We ran HSE12s on the neutral point defect Cuᵢ in BaCuAs (P6₃/mmc) (24-atom cell) and found that its N(E) within ~0.4 eV of EF is 0.230 states/eV per atom. When Mn₂Pd₃AgAu₅ (Cm) is calculated with r2SCAN, the net spin moment is 0.82 μB per atom. When Cs2SnBr2Cl2I2 (Fmmm) is calculated with M06-SX, the theoretical energy gap is 2.41 eV. We ran HSE06 on the Ti₃PdAl₂(100) surface (Cmmm) (5.7 Å film) and found that its N(E) within ~0.2 eV of EF is 0.649 states/eV per atom. When the (110) surface of MgScRhPd (F-43m) (6.7 Å film) is calculated with r2SCAN, the ⟨dNN⟩ is 2.681 angstrom, the film thickness measured between the outermost atomic centers is 4.837 angstrom and the separation of the closest pair of atoms is 2.608 angstrom. When the neutral point defect V_Zr (site 2 of 2) in Hf₄Zr₂C₃N₃ (Pmm2) (24-atom cell, from the pure elements) is calculated with HSE06 (remark: doubtful: it includes the strain energy of another functional's geometry), the ΔEf is 4.83 eV. We ran Vashishta (force field) on the cubic indium monophosphide(110) surface (F4̄3m) (14.5 Å film) and found that its γ_surf is 0.60 J m-2. In the lab, it shows a surface energy of 0.86 J/m² ((110) face, fracture surface energy). We ran PBEsol on the neutral point defect V_Zn in SrZn (Pnma) (32-atom cell) and found that its N(E) within ~0.4 eV of EF is 0.908 states/eV per atom. We ran HSE06 on the SrCaCr₂O₈(100) surface (I4̄m2) (7.4 Å film) and found that its ⟨dNN⟩ is 1.756 angstrom, its film thickness measured between the outermost atomic centers is 6.413 angstrom and its separation of the closest pair of atoms is 1.586 angstrom. When the neutral point defect Vac_Cr (next to 4 Cr and 4 V) in VCr₅ (Cmmm) (24-atom cell, V-rich) is calculated with r2SCAN, the ΔEf is 3.18 eV. When the point defect B_N in Ti₂ZnN MAX phase (1 in 8) is calculated with HSE06 (remark: doubtful: it includes the strain energy of another functional's geometry), the substitution energy E_sub is 2.94 eV. When an isolated sheet of Zr₃Se₄Te₂ is calculated with HISS (remark: doubtful), the E_vac − E_VBM is 5.75 eV. We ran SevenNet-0+D3(BJ) (machine-learned potential) on the neutral point defect V_N (next to 2 Al, 2 In and 2 Sc) in Sc₂InAlN₄ (Cmmm) (48-atom cell, from the pure elements) and found that its ΔEf is 2.50 eV. When Ag₂Al₂S₃Te (C2) is calculated with PET-OMAD-S (machine-learned potential), the G_Hill is 17.94 GPa, the VRH Young's modulus is 49.02 GPa and the Poisson's ratio (Voigt–Reuss–Hill average) is 0.367. We ran PBEsol on Zr₂Ir₂FeCo (C2/m) and found that its volume per atom is 15.0 Å3/atom. We ran LDA on the neutral point defect Ni_Al (next to 9 Al and 3 Ni) in NiCuAl₂ (Cm) (36-atom cell) and found that its N(E) within ~0.4 eV of EF is 0.558 states/eV per atom. When YAg₈ (I4/mmm) is calculated with PET-MAD-S 1.6 (machine-learned potential) (remark: without LO-TO splitting), the highest Γ-point phonon frequency is 171 1/cm. When Nb₄SeS₇ (P3m1) is calculated with rVV10, the theoretical energy gap is 0.00 eV. When the point defect S_Br in KSrBrI₂ (Cmcm) (25% S) is calculated with r2SCAN, the M_tot per cell is 1 Bohr magnetons and the largest on-site spin moment is 0.780 Bohr magnetons. When a sheet of NbGeTe4 (Cmc21) (1 layer) is calculated with HSE12s, the theoretical energy gap is 0.00 eV. We ran r2SCAN on L21 Co₂FeSi and found that its N(E) within ~0.4 eV of EF is 0.311 states/eV per atom, its DOS spin polarization near EF is -11.08 % and its largest on-site spin moment is 3.124 Bohr magnetons. When it is measured, the ordered moment is 2.6 μB (L2_1 full Heusler, for Fe, 300 K, XMCD at L2). We ran HSE06 on an isolated sheet of Hf₂PtSe₄Te₂ and found that its theoretical largest eigenvalue gap in the neighborhood of the Fermi level is 0.721 eV and its theoretical E_gap (HOMO-LUMO) is 0.721 eV. When I substituting for Se (site 2 of 4) in Ta2WSe4Te2 (P3m1) (1 in 16) is calculated with r2SCAN+SOC (remark: doubtful: it includes the strain energy of another functional's geometry), the substitution energy E_sub is 0.22 eV. We ran MS0 on the nickel monoselenide(101) surface (P4₂/mnm) (9.3 Å film) and found that its workfunction is 5.19 eV. We ran r2SCAN on In₇N₂PAs₄ (Imm2) and found that its lattice parameter along the a axis is 4.089 angstrom, its b is 4.091 angstrom and its unit-cell parameter c is 39.80 angstrom. We ran r2SCAN on the Mg₃Ag₂Ga₉(100) surface (C2/m) (12.0 Å film) and found that its γ_surf is 0.74 J m-2. We ran HSE06+D3(BJ) on the point defect I_Te (site 3 of 6) in BiInSb₂Te₆ (Cm) (1 in 18) and found that its theoretical largest eigenvalue gap in the neighborhood of the Fermi level is 0.270 eV and its theoretical E_gap (HOMO-LUMO) is 0.000 eV. When the neutral point defect V_Zn (site 1 of 2) in Mg₃Zn₄O₇ (Imm2) (28-atom cell, from the pure elements) is calculated with PBEsol+D3(BJ) (remark: doubtful: it includes the strain energy of another functional's geometry), the ΔEf is 6.53 eV. We ran r2SCAN on an isolated sheet of Sn₅GeS₆ and found that its formation energy from the elements is -0.39 eV atom⁻¹. We ran SOGGA on the point defect P_As (next to 4 Ga) in InGaAsSb (P4̄m2) (1 in 8) (remark: doubtful: it includes the strain energy of another functional's geometry) and found that its substitution energy E_sub is 0.08 eV. We ran HSE06 on the point defect S_As in B₃As₂Sb (I4̄m2) (1 in 10) (remark: doubtful: it includes the strain energy of another functional's geometry) and found that its substitution energy E_sub is 2.09 eV. We ran vdW-DF-cx on the TaMoSi(010) surface (Ima2) (6.0 Å film) (remark: doubtful: it includes the strain energy of another functional's geometry) and found that its γ_surf is 3.34 J m-2.